How well do first-principles methods describe ordered inverse spinel Zn2TiO4?

Lattice constant c
- calculated, r²SCAN: 8.395 Å
- calculated, HSE: 8.4 Å
- lab: 8.415 Å (powder XRD)
- lab: 8.427 Å (diffraction)

Formation energy
- calculated, HSE: -2.253 eV/atom
- calculated, r²SCAN+D3(BJ): -2.375 eV/atom
- calculated, MACE-MPA-0 (machine-learned potential): -2.252 eV/atom
- calculated, r²SCAN+rVV10: -2.404 eV/atom
- calculated, GGA-PBEsol: -2.168 eV/atom
- calculated, r²SCAN+D3(BJ)-ATM: -2.375 eV/atom
- calculated, r²SCANh: -2.397 eV/atom
- calculated, r²SCAN: -2.358 eV/atom
- lab: -1649.8 kJ/mol, or -2.4427 eV/atom (formation enthalpy, tetragonal, 298 K)

Lattice constant a
- calculated, r²SCAN: 6.011 Å
- calculated, HSE: 6.005 Å
- lab: 6.007 Å (powder XRD)
- lab: 5.993 Å (diffraction)

Volume
- calculated, r²SCAN: 10.77 Å³/atom
- calculated, rigid-ion Morse (force field): 10.69 Å³/atom
- calculated, r²SCANh: 10.7 Å³/atom
- calculated, PET-OMat-S (machine-learned potential): 11.22 Å³/atom
- calculated, r²SCAN+rVV10: 10.68 Å³/atom
- calculated, HSE: 10.82 Å³/atom
- calculated, GGA-PBEsol: 10.74 Å³/atom
- calculated, MACE-MPA-0 (machine-learned potential): 11.25 Å³/atom
- lab: 10.81 Å³/atom (diffraction)